When a (11-20)-oriented surface of ordered Sn<sub>0.25</sub>Si<sub>0.25</sub>Ge<sub>0.5</sub> (space group R3m) (6.2 Å layer with hydrogen surface passivation) is calculated with PET-OMat-S (machine-learned potential), the surface energy referenced to the bulk and molecular H<sub>2</sub> is 0.164 J/m^2.
We ran DFT (PBE) on ordered Zr<sub>0.5</sub>Ti<sub>0.5</sub>Si<sub>2</sub> (space group Amm2) and found that its electronic DOS in a window of about ±0.2 eV centered on the Fermi energy is 0.230 states/eV per atom.
When an As<sub>Be</sub> center in BeCo (space group Pm-3m) (1 out of 16) is calculated with DFT (PBEsol) (remark: doubtful), the total spin moment m<sub>s</sub> of the cell is 3.426 μB.
When S substituting for C in WC-type TaC (space group P-6m2) (1 in 18) is calculated with DFT (PBE), the substitution energy E<sub>sub</sub> is -1.54 eV.
We ran WC on ordered Sc<sub>0.8</sub>Al<sub>0.2</sub>N (space group C2/m) (remark: doubtful: the gap is so narrow that the bands may be crossed or inverted) and found that its calculated band gap E<sub>g</sub> is 0.14 eV.
When a sheet of SnHfO<sub>3</sub> (space group R-3) (1 ML) is calculated with rev-vdW-DF2, the hole effective mass (harmonic mean over directions) is 1.639 m0.
We ran DFT (PBEsol) on a Zn<sub>Si</sub> center (next to 2 Ge, 3 Mo, 3 Si and 2 W) in W<sub>2</sub>MoGe<sub>2</sub>Si<sub>4</sub> (space group Cm) (1 out of 12) and found that its a is 8.621 Å, its lattice constant b is 3.228 Å, its c is 9.701 Å, its ⟨d⟩ from the doped site to its 10 NNs is 2.647 Å and its ΔV<sub>atom</sub>/V<sub>atom</sub> is 0.474 %.
We ran AM05 on a Te<sub>As</sub> center (next to 4 Ga) in Ga<sub>2</sub>AlPAs<sub>2</sub> (space group P3m1) (1 out of 8) (remark: doubtful: it includes the strain energy of another functional's geometry) and found that its substitution energy E<sub>sub</sub> is 1.01 eV.
When a neutral V<sub>Ga</sub> center (next to 1 As and 3 P) in Ga<sub>3</sub>PAs<sub>2</sub> (space group P3m1) (24-atom supercell under +0.5% (0001) biaxial strain ({111} of the parent cubic lattice), pure-element chemical potentials) is calculated with DFT (PBEsol) (remark: doubtful: it includes the strain energy of another functional's geometry), the E<sub>form</sub> is 3.87 eV.
When CoRhAgCu (space group P1) is calculated with DFT (r2SCAN) (remark: doubtful: it includes the strain energy of another functional's geometry), the formation energy per atom is 0.21 eV/atom.
When a sheet of ZrSSe is calculated with DFT (PBEsol) (remark: doubtful), the EA is 5.25 eV.
We ran PBE+D3(BJ) on a neutral S-on-Se antisite (next to 3 W) in NbWS2Se2 (space group P3m1) (24-atom cell, from the pure elements) and found that its E<sub>form</sub> is -0.53 eV.
When WMoN2 (space group P3m1) is calculated with DFT (PBEsol), the bulk modulus is 301 GPa.
We ran DFT (PBE) on a (110)-oriented surface of TaNi<sub>2</sub> (space group I4/mmm) (11.2 Å thin film) and found that its average nearest-neighbor distance ⟨d<sub>NN</sub>⟩ is 2.534 Å, its geometric slab thickness excluding atomic radii is 8.927 Å and its separation of the closest pair of atoms is 2.500 Å.
When a sheet of W<sub>2</sub>MoTe<sub>3</sub>SSe<sub>2</sub> is calculated with DFT (r2SCAN) (remark: doubtful), the ionisation energy is 4.95 eV.
We ran DFT (PBEsol) on a neutral V<sub>Sb</sub> center in a sheet of Sb<sub>2</sub>SeTe<sub>2</sub> (35 atoms/cell) and found that its thickness d from the bottommost to the topmost atom is 6.988 Å, its mean radial shift ⟨Δr⟩ of the defect's first neighbours (negative if inward) is -0.071 Å and its largest atomic shift in the host crystal is 0.174 Å.
We ran DFT (LDA) on a (010)-oriented surface of Cu<sub>2</sub>InAlO<sub>4</sub> (space group C2/m) (7.5 Å thin film) and found that its EA is 4.52 eV.
Measurements on the (10-10) surface of ZnO (P63mc) find an electron affinity of 4.6 eV ((10-10) face). We ran DFT (PBE) on a (10-10)-oriented surface of wurtzite ZnO (space group P6<sub>3</sub>mc) (5.7 Å thin film) and found that its EA is 4.53 eV.
When LiCu (space group P4/mmm) is calculated with DFT (PBE) (remark: doubtful: the cell and its end members may not have kept one structure), the mixing energy relative to Li and Cu in the Fm-3m structure is -20.73 meV per atom.
When a sheet of ordered In<sub>0.5</sub>Ga<sub>0.5</sub>Se is calculated with PBE+D3(BJ) (remark: doubtful), the ionisation energy is 5.94 eV.
When a Mg<sub>Ga</sub> center in cubic GaP (12.5% Mg doping) is calculated with DFT (PBE), the a is 5.545 Å, the ⟨d⟩ from the doped site to its 4 NNs is 2.464 Å and the ΔV<sub>atom</sub>/V<sub>atom</sub> is 2.149 %.
When the (110) surface of Li2AgSn (space group F-43m) (7.0 Å film) is calculated with DFT (PBEsol), the vacuum work function is 4.03 eV.
When a Zn<sub>In</sub> center (site 1 of 2) in In<sub>2</sub>GaN<sub>3</sub> (space group P3m1) (1 out of 8) is calculated with hybrid DFT (HSE06) (remark: doubtful), the total spin moment m<sub>s</sub> of the cell is 0.000 μB and the largest local spin magnetic moment μ<sub>spin</sub> is 0.000 μB.
When a (100)-oriented surface of PtNi<sub>3</sub> (space group C2/m) (12.7 Å thin film) is calculated with DFT (PBEsol), the electronic DOS in a window of about ±0.2 eV centered on the Fermi energy is 1.723 states/eV per atom, the near-E<sub>F</sub> spin polarization is -77.91 % and the largest local spin magnetic moment μ<sub>spin</sub> is 0.745 μB.
We ran PBE+D3(BJ) on Hf4Se3S5 (space group Cm) and found that its average bond length from Hf to its 6 closest atoms is 2.590 Å.
We ran DFT (PBEsol) on a neutral V<sub>In</sub> center (site 2 of 3) in In<sub>6</sub>P<sub>3</sub>As<sub>2</sub>Sb (space group P-4m2) (24-atom host supercell, chemical potentials taken from the elemental phases) and found that its E<sub>form</sub> is 2.30 eV.
When a N<sub>O</sub> center (4-fold site) in Nd<sub>2</sub>NiO<sub>4</sub> (space group I4/mmm) (12.5% N doping) is calculated with DFT (PBEsol), the electronic DOS in a window of about ±0.4 eV centered on the Fermi energy is 1.630 states/eV per atom, the near-E<sub>F</sub> spin polarization is 87.36 %, the total spin moment m<sub>s</sub> of the cell is 9.301 μB and the largest local spin magnetic moment μ<sub>spin</sub> is 2.558 μB.
In experiments on AlN (P63mc), the electron affinity is 1.9 eV. We ran DFT (r2SCAN) on a (10-10)-oriented surface of 2H-AlN (13.6 Å thin film) and found that its EA is 2.57 eV.
When a (11-20)-oriented surface of ordered Mg<sub>0.5</sub>Zn<sub>0.5</sub>O (space group P3m1) (9.8 Å thin film) is calculated with DFT (r2SCAN), the ionisation energy is 5.84 eV.
We ran PET-MAD-S 1.6 (machine-learned potential) on a neutral V<sub>Pt</sub> center in WPt (space group P4/mmm) (32-site supercell, μ_W at the W-rich limit) and found that its E<sub>form</sub> is 2.92 eV.
When O substituting for N (next to 4 Nb and 2 Ta) in TaNbN2 (space group Imm2) (1 in 16) is calculated with DFT (PBE), the substitution energy E<sub>sub</sub> is -0.78 eV.
In the lab, ZrO2 (amorphous) shows a mean surface energy of 0.7 J/m² (surface enthalpy, derived from experimental data). We ran DFT (PBEsol) on the (100) surface of ZrO2 (space group Pca21) (7.9 Å film) and found that its surface energy per unit area is 1.36 J/m^2.